Calculated properties

| compound | symmetry | system | theory | remark | calculated energy band gap [eV] | observed |
|---|---|---|---|---|---|---|
| ordered PbZr₀.₅Ti₀.₅O₃ | #99 | +2.4% equibiaxial strain in (001), other strain components zero | HSE06 | - | 3.02 | - |
| CdZn3O4 | P4mm | - | PBE+D3(BJ) | - | 0.00 | CdZn3O4 (alloy, P63mc): band gap = 2.46 eV (film, near-band-edge luminescence) |
| ReFeAs | P-62m | - | r2SCAN | - | 0.00 | - |
| ordered Zn₀.₅Cd₀.₅Ga₀.₅Al₁.₅O₄ | #160 | ε_biax = +1.5% in the (0001) plane | PBEsol | - | 2.71 | - |
| Zr₄HgGeC₂ | #187 | - | PBE | - | 0.00 | - |
| TaSiC₂ | #6 | under uniaxial strain of -2.25% in the [001] direction, other dimensions fixed | r2SCAN | - | 0.00 | - |
| Ta2SiGe | Immm | - | PW91 | - | 0.00 | - |
| WSeTe | - | 2D form, uniaxial Δa/a0 = +1%, with a the shortest lattice vector | PBE | - | 1.39 | - |
| TiBr₃ (titanium tribromide) | - | 2D form, +1.5% in-plane biaxial strain | PBEsol | - | 0.00 | - |
| ordered W₀.₇₅Mo₀.₂₅O₃ | #75 | [001] axis strained uniaxially by -3% | PBE0@PBE | - | 2.67 | - |
| ordered Sn₀.₂₅Ge₀.₇₅S₀.₅Se₀.₅ | #6 | ε_biax = +0.8% in the (001) plane | optB88-vdW | - | 1.10 | - |
| YGaAl₂O₆ | #155 | R3-ordered, unlike-pair fraction 25% | HSE06@PBE | - | 4.36 | - |
| α-sodium hydroxide | #63 | - | GW (G₀W₀@PBE) | - | 5.66 | - |
| ordered Ge₀.₅Si₀.₅O₂ | #65 | - | HSEsol | - | 5.07 | - |
| ScBi₂AlO₆ | #146 | - | TPSS | - | 3.27 | - |
| KFeCl₃ | #62 | ε_biax = +1.5% in the (010) plane | LDA | - | 0.00 | - |
| As₂S₃ (diarsenic trisulfide) | - | 2D form | HSE06@PBE | - | 1.68 | - |
| ScH₂ (scandium dihydride) | #225 | at the lattice parameters of TiH₂ | PBE | - | 0.00 | - |
| Cd₃S₂Se | #157 | - | PBEsol | - | 0.83 | - |
| BiAlO₃ | #160 | ε_biax = +0.5% in the (0001) plane | revPBE | - | 2.62 | - |
| ZrHfSiN | #160 | - | r2SCAN | - | 0.00 | - |
| HfSnO4 | P-3m1 | +1% biaxial strain in the (0001) plane | PBE+D3(BJ) | - | 2.06 | - |
| Ga₂AlN₃ | #156 | under uniaxial strain of +3% in the [112̄0] direction, other dimensions fixed | GW (G₀W₀@PBEsol) | - | 3.51 | Ga2AlN3 (alloy, P63mc): band gap = 4.09 eV (film, photoluminescence peak) |
| hexagonal LiO | P63/mmc | +0.5% uniaxial strain along [11-20] | HSE06@PBE | - | 4.42 | unstrained LiO (P63/mmc): optical gap = 3.0 eV (powder, 295 K, UV/Vis diffuse reflectance) |
| PbS (lead sulphide) | #186 | - | LDA | - | 0.17 | PbS (NaCl type, Fm-3m): band gap = 0.42 eV (300 K, direct) |
| Hf2TiVN4 | P2/m | - | HSEsol | - | 0.00 | - |
| ordered Mg₀.₇₅Zn₀.₂₅O | #8 | - | HSE06@PBE | - | 4.21 | - |
| delafossite PdCoO2 | R-3m | -3% uniaxial strain along [1-100] | PBE | - | 0.00 | unstrained PdCoO2 (delafossite, R-3m): band gap = 0 eV (metallic, no gap) |
| Pt2SSe3 | P-3m1 | P-3m1 order with 12% unlike pairs | r2SCAN | - | 0.00 | - |
| ordered W₀.₅Mo₀.₅O₃ | #11 | - | HSE06@PBE | doubtful: the step to a band edge, which was taken from another method's bands, may not hold here | 1.65 | - |
| GeBi₂Sb₂Te₇ | #164 | ε_biax = +1% in the (0001) plane | HSE06@PBE | doubtful: the step to a band edge, which was taken from another method's bands, may not hold here | 0.38 | - |
| K2SnGeCl6 | Pm | - | r²SCAN+D3(BJ) | - | 3.40 | - |